{"formula": "magnesium bismuth oxide (MgBi4O8)", "sg": "P1", "case": "point defect Se_{Bi} (site 3 of 4), substituted fraction x = 1/8", "xc": "PBEsol", "ΔE_sub [eV]": 0.68}
{"formula": "Ta-Mn-Al compound Ta4Mn5Al", "sg": "P4/mmm", "xc": "PBEsol", "density of states N(E) averaged over approximately EF ± 0.4 eV [states/eV per atom]": 0.733, "spin polarisation near the Fermi level [%]": -33.90, "largest local magnetic moment (spin contribution) [μ_B]": 0.761}
{"formula": "orthorhombic AgAlO2", "case": "point defect P_{Al}, substituted fraction x = 1/8", "xc": "DD-r2SCANH", "calculated largest energy gap near the Fermi level [eV]": 2.211, "calculated E_LUMO − E_HOMO [eV]": 0.000, "lab value": "undoped AgAlO2 (Pna21): band gap 2.83 eV"}
{"formula": "InSiTe3", "sg": "P-31m", "case": "point defect Ru_{In}, substituted fraction x = 1/6", "xc": "DD-PBE0", "remark": "doubtful: the k-mesh, or the interpolation on it, may be too coarse", "total spin moment ms of the cell [μ_B]": 1, "largest local magnetic moment (spin contribution) [μ_B]": 0.164}